DFT results

- stannite copper zinc germanium sulfide (I-42m), under uniaxial strain of +2.4% in the [001] direction, other dimensions fixed: r2SCAN calculated band gap 0.7 eV [experiment: unstrained Cu2ZnGeS4 (stannite, I-42m): band gap 2.25 eV (300 K, direct)]
- CaAuF5 (P-1): DD-RSH-CAM calculated band gap 8.9 eV
- MgGeO3 (R32), on the lattice of MgSiO3: GW (G₀W₀@r²SCAN) calculated band gap 7.1 eV [experiment: unstrained MgGeO3 (Pbca): optical gap 5.68 eV (polycrystal, 295 K, diffuse reflectance)]
- α-SnS (Pnma), -2.25% biaxial strain in the (001) plane: MS1 (remark: doubtful: the cell may not be fully relaxed) calculated band gap 0.9 eV [experiment: unstrained SnS (herzenbergite, Pnma): band gap 1.1 eV (indirect)]
- Co2Al2PbSi (Imma): r2SCAN calculated band gap 0.0 eV
- In2SSe2 (I4_1md): N12 calculated band gap 1.5 eV
- Al4AsBi3 (Pmm2), fixed Al4AsSb3 cell: HISS calculated band gap 1.0 eV
- BiSb3Se6 (Pm): HSE06+D3(BJ) calculated band gap 0.2 eV
- AlBP2 (P-4m2), at 12 GPa: PBEsol calculated band gap 0.2 eV
- CuAgAl2Te4 (I-4): SCAN calculated band gap 1.4 eV
- Ta3Mn3Ir3Al2Tl (Imm2), -2.25% (001) biaxial strain, out-of-plane dimension fixed: SCAN+rVV10 calculated band gap 0.5 eV
- Hf2SnS6 (C2/m): HSEsol+SOC calculated band gap 1.4 eV